DFT results

1. BaAuP (space group P6_3/mmc): r2SCAN+rVV10 solar energy absorption of an opaque layer 63 %, visible transmittance T_vis at a film thickness of 10 nm 30 %, spectral width of the hyperbolic regime 0.00 eV, average imaginary part of the interband relative permittivity (800–2500 nm) 9.1
2. C22H18Cl2N2Pd (space group P-1): r2SCAN+rVV10 volume 10.6 Å3/atom [lab value: volume = 11.11 Å³/atom (200 K, diffraction)]